Calculated properties

cubic LiRuCd₂ (Fm3̄m, cubic) | PET-OMAD-S (machine-learned potential) | cell volume per atom: 16.2 Å³/atom
trigonal Zr₂Nb₄C₃ (P3̄m1, trigonal) | PET-OMat-S (machine-learned potential) | cell volume per atom: 15.2 Å³/atom
hexagonal CaPt₂Al₉ (P6/mmm, hexagonal) | MACE-MPA-0 (machine-learned potential) | cell volume per atom: 18.8 Å³/atom
orthorhombic In₂GaSbAs₂ (Imm2, orthorhombic) | GGA-PBEsol | cell volume per atom: 28.3 Å³/atom
cubic Sr₇CaTi₈O₂₄ (Pm3̄m, cubic), biaxially strained by +0.5% in the (111) plane | rigid-ion Morse (force field) | cell volume per atom: 12.1 Å³/atom
orthorhombic Li₂BiSbS₄ (Pmma, orthorhombic), under 1 GPa | GGA-PBE | cell volume per atom: 20.7 Å³/atom
tetragonal GaSe (I4/mcm, tetragonal), uniaxial strain ε = -2.4% along [110] | MACE-MPA-0 (machine-learned potential) | cell volume per atom: 23.9 Å³/atom [measured: unstrained GaSe (P63/mmc): volume = 24.24 Å³/atom (diffraction)]
monoclinic NaCrP₂S₇ (C2, monoclinic), biaxially strained by +1.2% in the (001) plane | GGA-PBE | cell volume per atom: 25.3 Å³/atom